First-principles data

r2SCAN, harmonic predicts that RhRuSb2 [No. 11] (element: Sb) has a lowest zone-center optical phonon frequency from r2SCAN (imaginary modes shown as negative) of 84 cm-1, a highest Γ-point phonon frequency without LO-TO splitting (r2SCAN) of 242 cm-1, a lowest wavenumber of the cell-doubling phonons calculated with r2SCAN (negative if imaginary) of 60 cm-1, a largest imaginary phonon frequency (r2SCAN, given as negative, 0 if none) of 0 cm-1, a r²SCAN maximum phonon frequency ω_max of 251 cm-1 and a r2SCAN phonon frequency averaged over all modes of 156 cm-1.
DFT (r2SCAN) gives β-CdAg2I4 [No. 121] an ε_inf of 4.50.
HSE06+D3 gives scheelite-type CaSeO4 a magnetic moment per atom of 0.00 μB/atom.
DFT (r2SCAN) gives LiYF4 [P4/nbm] a magnetic moment per atom of 0.00 μB/atom.
DFT (r2SCAN) predicts that SrNi4Sn2 [I4/mcm] has a formation energy from the elements of -0.29 eV atom⁻¹.
DFT (r2SCAN) gives SnRuPa [No. 12] a V/N of 23.2 Å^3/atom.
isotropic Eliashberg theory in r2SCAN predicts that Ir3Hf3GeSi2 [No. 189] has a r2SCAN superconducting transition temperature from isotropic Eliashberg theory of 2.1 K.
DFT (r2SCAN) predicts that Li2CN2 [No. 166] has a V/N of 10.6 Å^3/atom. In experiments on Li2CN2 (I4/mmm), the volume is 11.78 Å³/atom (diffraction).
DFT (PBEsol) predicts that Y5Ca3As4 [No. 166] has a formation energy from the elements of -1.02 eV atom⁻¹.
rev-vdW-DF2 gives AlPS4 [No. 112] a calculated density of 2.15 g/cm3 and a signed distance to the hull of all other phases (positive above) of -4 meV atom⁻¹.
r2SCAN+rVV10 gives Ba5CaC12O12N12 [P-1] a calculated density of 3.80 g/cm3, a signed distance to the hull of all other phases (positive above) of 5 meV atom⁻¹ and a cohesive energy (E_coh) of 6.12 eV atom⁻¹.
r2SCAN+rVV10 predicts that NaScS2O8 [No. 143] has a signed distance to the hull of all other phases (positive above) of 39 meV atom⁻¹.